First-principles data

Sc3CoPt2 (space group P4/mmm), +1.5% biaxial strain in the (001) plane, other dimensions held by SCAN -> density of states within about 0.2 eV of the Fermi level 0.388 states/eV per atom
rhombohedral SbInF6 (space group R-3) by PET-MAD-S 1.6 (machine-learned potential) -> energy of formation -2.57 eV per atom
tetragonal BaMn2Si2 (space group I4/mmm) by r²SCAN (remark: doubtful: it relaxed to a cell whose proportions differ from the given one's by over 8%) -> density of states within about 0.2 eV of the Fermi level 0.241 states/eV per atom, shear modulus (Hill average) 54.39 GPa, Young's modulus (Hill average) 126.5 GPa, largest spin moment on one atom 3.961 μB, Poisson's ratio (Hill average) 0.163, longitudinal speed of sound in a polycrystal 5.271 km/s
FeCu7 (space group Fm-3m) by r2SCAN+rVV10 (remark: not the ground state) -> net moment 0.37 μB per atom
orthorhombic Cr3B4 (space group Immm), -2.4% [001] uniaxial strain by PET-MAD-S 1.6 (machine-learned potential) -> energy relative to the unstrained cell 7.839 meV/atom, uniaxial stress, positive in tension -13.61 GPa
orthorhombic Ti3Co3RhAl (space group C2221) by PET-OMat-S (machine-learned potential) (remark: without LO-TO splitting) -> top optical phonon 361 cm⁻¹
tetragonal TiCoNi2Ge2 (space group P4mm), at the lattice parameters of TiPdNi2Ge2 by GGA-PBEsol -> elastic constant C13 101.2 GPa, elastic constant C33 214.2 GPa, elastic constant C44 31.08 GPa, largest spin moment on one atom 1.217 μB, Poisson's ratio (Hill average) 0.349, longitudinal speed of sound in a polycrystal 4.915 km/s
tetragonal LaCu2BiO2Se2 (space group P4mm) by HSE -> mean electron mass 0.22 electron masses
Zr4B3C (space group Pm-3m) by PET-OMAD-S (machine-learned potential) (remark: without LO-TO splitting) -> top optical phonon 553 cm⁻¹
monoclinic Ge4SSe3 (space group Pm), uniaxial [010] strain of +2%, laterally clamped by GW (G0W0 from PBE) -> calculated band gap 1.49 eV [experiment: GeS0.25Se0.75 (alloy, Pnma): band gap = 1.27 eV (nanostructure, diffuse reflectance)]
monoclinic Li2SnGeS4 (space group Cm), biaxially strained by -1.5% in the (100) plane by SCAN+rVV10 (remark: doubtful) -> hole mass (harmonic mean over directions) 0.619 m_e
FeCoAl2 (space group I41/amd) by EAM (force field) -> transverse speed of sound in a polycrystal 2.665 km/s, elastic Debye temperature 377.9 K
cubic Ni2GeO4 (space group Fd-3m) by HSE -> calculated band gap 3.78 eV
tetragonal Mg3Cd2ZnS6 (space group P-4m2) by r²SCAN -> volume 23.0 Å³ per atom
monoclinic EuI3O9 (space group P21/c) by CHGNet 0.3.0 (machine-learned potential) -> shear modulus (Hill average) 7.81 GPa, Young's modulus (Hill average) 21.26 GPa, Poisson's ratio (Hill average) 0.361, longitudinal speed of sound in a polycrystal 2.597 km/s, transverse speed of sound in a polycrystal 1.212 km/s, elastic Debye temperature 160.4 K
monoclinic Mg8Pd2Ag4SnSi (space group C2/m), at 9 gigapascals by mTASK -> density of states within about 0.4 eV of the Fermi level 0.226 states/eV per atom